First-principles data

We ran PBEsol on Ruddlesden–Popper V2Sr3O7 (space group I4/mmm) (-1% [001] uniaxial strain) and found that its average transverse strain is 0.252 %.
We ran optB88-vdW on the magnesium copper tungsten oxide MgCuW2O8 (space group P2) (remark: doubtful: it includes the strain energy of another functional's geometry) and found that its formation energy is -2.28 eV/atom.
We ran GFN1-xTB (tight binding) on h-BN (space group P63/mmc) and found that its lowest zone-center optical phonon frequency (negative if imaginary) is 18.32 cm⁻¹.
When AgCuIn (space group P3m1) is calculated with PBE (remark: doubtful), the mean Fermi velocity ⟨vF⟩ is 9.926 10⁵ m/s.
We ran PBEsol on Cu2Cd3P10 (space group R3m) (+1% uniaxial strain along [1-100], other dimensions held) and found that its nearest-neighbor distance averaged over all atoms is 2.279 Å, its minimum first-shell distance around P is 2.186 Å and its longest P–X distance (X = first-shell neighbor) is 2.317 Å.
When Ga3InTe2Se2 (space group P3m1) ((0001) biaxial strain, ε = -1.6%) is calculated with HSE06@PBE, the theoretical Eg^dir is 1.228 eV.
When the Sc-Zr-Co-In compound ScZrCo2In (space group Cmmm) (under 7.5 GPa) is calculated with LDA, the length of lattice vector a is 9.567 Å, the lattice constant b is 9.816 Å, the lattice constant c is 3.214 Å, the ρ is 8.118 g/cc, the nearest-neighbor distance averaged over all atoms is 2.515 Å and the longest Co–X distance (X = first-shell neighbor) is 2.742 Å.
When the cadmium zinc telluride CdZnTe2 (space group P-4m2) ((001) biaxial strain, ε = -3%) is calculated with revTPSS, the theoretical Eg^dir is 1.063 eV.
When the Ti-Nb-Fe compound TiNbFe4 (space group F-43m) is calculated with PBE, the V/N is 12.9 Å^3/atom.
When metallic rhodium (space group Fm-3m) is calculated with LDA, the V/N is 13.3 Å^3/atom. In the lab, Rh (Fm-3m) shows a volume of 13.75 Å³/atom (diffraction).
When GeSi3C4 (space group Pmm2) is calculated with r2SCAN+rVV10, the electronic density of states near the Fermi level (within about 0.2 eV) is 0.160 states/eV per atom.
We ran RPBE on inverse Heusler CoTi2Si and found that its magnetic moment per atom is 0.75 μB/atom.